First-principles data

scheelite-type LuVO4 [I41/a]; DFT-r2SCAN; bulk elastic modulus: 166 GPa; vs expt.: LuVO4 (I41/amd): bulk modulus = 147 GPa (powder, high-pressure X-ray diffraction in methanol-ethanol)
TlTa6Se8 [P-6]; DFT-r2SCAN; shear modulus: 53 GPa; Young's modulus (Y): 133 GPa
Bi16HgZr15O56 [P1]; DFT-r2SCAN; magnetization M: 0.0 μ_B/atom
Hf4N5 [I4/m]; RPBE (remark: +0.76 eV on another face); RPBE-calculated nitrogen adsorption energy ΔE_N*: 1.02 eV